DFT results

Compound  Symmetry  Case  Theory  Result  expt.
SnGeO4  Cmmm  +2.4% uniaxial strain along [010]  DFT (PBEsol)  length of lattice vector a 6.476 Å; b-axis lattice constant 6.718 Å; c lattice constant 3.032 Å; volumetric mass density 6.428 g/cm3; mean nearest-neighbour distance 1.938 Å; shortest Ge–X distance (X in the first shell) 1.901 Å  -
PbSiGe₂  P4̄m2  -  DFT (PBEsol)  DOS within ~0.4 eV of EF 0.138 states/eV per atom  -
ordered Zr₀.₂₅Ti₀.₇₅Si  Pm  -  DFT (r2SCAN)  ΔHf -0.82 eV atom⁻¹  -
w-BN  P63mc  -2.25% biaxial strain in the (0001) plane  DFT (PBEsol)  V/N 5.6 Å^3/atom  unstrained BN (F-43m): volume 5.91 Å³/atom (diffraction)
Ba2TiPbO6  Amm2  -  SevenNet-l3i5 (machine-learned potential)  arithmetic mean of the Voigt and Reuss shear moduli 57.53 GPa; aggregate Young's modulus Y (VRH) 142.3 GPa; Hill-averaged Poisson ratio 0.237; longitudinal acoustic velocity (polycrystalline average) 4.952 km/s; polycrystalline transverse sound velocity 2.907 km/s; elastic Debye temperature θD 386.8 K  -
WCr₃O₁₂  Pm  -  rVV10  ΔHf -1.83 eV atom⁻¹  -
Si₆CSn₅  Cm  -  DFT (PBE)  DOS within ~0.4 eV of EF 0.386 states/eV per atom  -
CdSn2Zn3O6  Pmm2  -  hybrid DFT (HSE06)  theoretical lowest direct bandgap 0.952 eV  -
Ba₂ZrTiO₆  P4/mmm  +1.5% equibiaxial strain in (110)  DFT (PBE)  hole effective mass (harmonic mean over directions) 1.324 m0; E(ε) − E(0) 5.645 meV per atom; mean in-plane normal stress in the tension-positive convention 4.402 GPa  -
t-Te  -  -0.75% equibiaxial strain in (0001)  PBEsol+D3  V/N 31.4 Å^3/atom  unstrained Te (P3221): volume 33.77 Å³/atom (diffraction)
Pt2GeSi  Pmc21  -  DFT (PBEsol)  DOS within ~0.2 eV of EF 0.228 states/eV per atom  -
Sr₂HfFeO₆  Fm3̄m  treated as non-magnetic  DFT (PBE)  E − EFM (reference started ferromagnetic) 573.0 meV per Fe atom  -